| crystal | space group | measured | theory | result |
|---|---|---|---|---|
| intermetallic NiPdIn2 | P4/mmm | - | PET-OMAD-S (machine-learned potential) | G_Hill 36.31 GPa; Young's modulus (Voigt–Reuss–Hill average) 99.60 GPa; Γ-point frequency of the computational cell's topmost phonon branch 207.1 1/cm; enthalpy of mixing ΔH_mix from the Pm-3m end members PdIn and NiIn 24.57 meV atom⁻¹; Hill-averaged Poisson ratio 0.371; polycrystalline P-wave velocity 4.184 km s⁻¹ |
| Li2O | Fm-3m | Young's modulus = 140 GPa (ceramic), C11 = 202 GPa (300 K, inelastic neutron scattering), C12 = 21.5 GPa (300 K, inelastic neutron scattering), C44 = 67 GPa | LDA | G_Hill 78.08 GPa; Young's modulus (Voigt–Reuss–Hill average) 183.4 GPa; c11 225.9 GPa; c12 27.80 GPa; c44 66.55 GPa; Hill-averaged Poisson ratio 0.174 |
| Ba2AlNbO6 (barium aluminum niobium oxide) | Fm-3m | - | r²SCAN | G_Hill 104.8 GPa; Young's modulus (Voigt–Reuss–Hill average) 262.1 GPa; Hill-averaged Poisson ratio 0.251; polycrystalline P-wave velocity 7.004 km s⁻¹; isotropic aggregate V_S 4.040 km s⁻¹ |
| Heusler GaNi2V | - | - | PET-OMAD-S (machine-learned potential) | G_Hill 34.93 GPa; Young's modulus (Voigt–Reuss–Hill average) 98.81 GPa; c11 194.8 GPa; c12 190.8 GPa; c44 107.0 GPa; Hill-averaged Poisson ratio 0.414 |
| HfZrO4 (hafnium zirconium oxide) | I41/a | - | PBEsol | G_Hill 76.13 GPa; Young's modulus (Voigt–Reuss–Hill average) 202.5 GPa; Γ-point frequency of the computational cell's topmost phonon branch 699.7 1/cm; enthalpy of mixing ΔH_mix from the P42/nmc end members HfO2 and ZrO2 0.761 meV atom⁻¹; Hill-averaged Poisson ratio 0.330; polycrystalline P-wave velocity 5.960 km s⁻¹ |
| In2AlGa3N6 (indium aluminum gallium nitride) | P1 | - | GFN1-xTB (tight binding) | G_Hill 43.11 GPa; Young's modulus (Voigt–Reuss–Hill average) 111.8 GPa; Hill-averaged Poisson ratio 0.296; empirically predicted hardness H_V 6.510 GPa; polycrystalline P-wave velocity 5.239 km s⁻¹; isotropic aggregate V_S 2.818 km s⁻¹ |
| Pt3HfS3Se5 | Pm | - | rVV10 | G_Hill 22.27 GPa; Young's modulus (Voigt–Reuss–Hill average) 56.64 GPa; Hill-averaged Poisson ratio 0.272 |
| Sc2Ru3Pt | R-3m | - | SevenNet-l3i5 (machine-learned potential) | G_Hill 46.67 GPa; Young's modulus (Voigt–Reuss–Hill average) 129.2 GPa; c11 279.9 GPa; c12 166.6 GPa; c13 138.5 GPa; c33 239.2 GPa |